Calculated properties

Q: What does r2SCAN give for zinc-blende SnTe?
A: The cell volume per atom is 46.1 Å^3/atom.
Experiment gives SnTe (Fm-3m) a volume of 31.45 Å³/atom (diffraction).

Task: estimate the MACE-MPA-0 (machine-learned potential) result for Lu2Si3N4O3 in P-421m.
Answer: cell volume per atom 11.6 Å^3/atom

Q: What does PBE give for CuLiS in P-42m?
A: The cell volume per atom is 14.6 Å^3/atom.

Task: estimate the PET-OMAD-S (machine-learned potential) result for Si7C3 in R3m (-0.75% biaxial strain in the (0001) plane).
Answer: cell volume per atom 13.3 Å^3/atom

Q: What does PBE give for WSi2C3 in Imm2?
A: The cell volume per atom is 11.4 Å^3/atom.

Task: estimate the PBE result for Ga2In3As5 in Cm (under biaxial strain of -3% in the (100) plane).
Answer: cell volume per atom 26.1 Å^3/atom

Task: estimate the rev-vdW-DF2 result for Mg4Se3S in Pm-3m.
Answer: cell volume per atom 19.7 Å^3/atom

Task: estimate the PBEsol result for alpha-Ti in P63/mmc.
Answer: cell volume per atom 16.7 Å^3/atom
In the lab, it shows a volume of 17.64 Å³/atom (diffraction).

Task: estimate the GFN1-xTB (tight binding) result for GaAlIn2N4 in Cm (under biaxial strain of +0.5% in the (100) plane).
Answer: cell volume per atom 14.9 Å^3/atom

Q: What does PBE give for AlB2-type VB2?
A: The cell volume per atom is 7.8 Å^3/atom.
In experiments on it, the volume is 7.82 Å³/atom (diffraction).

Task: estimate the LDA result for TaRu in P4/mmm (-2% biaxial strain in the (001) plane).
Answer: cell volume per atom 15.0 Å^3/atom
Experiment gives unstrained TaRu (P4/mmm) a volume of 15.79 Å³/atom (diffraction).

Q: What does r2SCAN give for Mo2As2O in R-3m?
A: The cell volume per atom is 20.0 Å^3/atom.

Q: What does EAM (force field) give for Co12W2TaTi in Amm2 (under biaxial strain of -1.5% in the (001) plane)?
A: The cell volume per atom is 12.2 Å^3/atom.

Task: estimate the optB88-vdW result for SnZrSe4 in P2/m.
Answer: cell volume per atom 27.1 Å^3/atom

Q: What does PBEsol+D3(BJ) give for CO2 in Fd-3m?
A: The cell volume per atom is 10.5 Å^3/atom.
In the lab, CO2 (Pa-3) shows a volume of 14.82 Å³/atom (150 K, diffraction).

Q: What does PBEsol give for Co5Al2Cu in P3m1?
A: The cell volume per atom is 11.4 Å^3/atom.

Q: What does PET-OMat-S (machine-learned potential) give for SbAgSn2Bi2 in P-6m2?
A: The cell volume per atom is 28.1 Å^3/atom.

Q: What does rev-vdW-DF2 give for Nb2Mo2CO3 in P3m1?
A: The cell volume per atom is 11.1 Å^3/atom.

Q: What does PBE give for Ir5Mn2TiC2 in P4/mbm?
A: The cell volume per atom is 13.2 Å^3/atom.

Task: estimate the PBEsol result for VHfO4 in P-42_1m.
Answer: cell volume per atom 11.1 Å^3/atom

Task: estimate the PBE+U result for Sr4V2BiO9 in Cm.
Answer: cell volume per atom 14.4 Å^3/atom

Q: What does r2SCAN give for Zn3BeSe4 in R3m?
A: The cell volume per atom is 21.4 Å^3/atom.

Q: What does PBE give for HfZrGe2O8 in P2?
A: The cell volume per atom is 12.9 Å^3/atom.

Q: What does PBEsol give for MgGa2S2Se2 in C2?
A: The cell volume per atom is 23.3 Å^3/atom.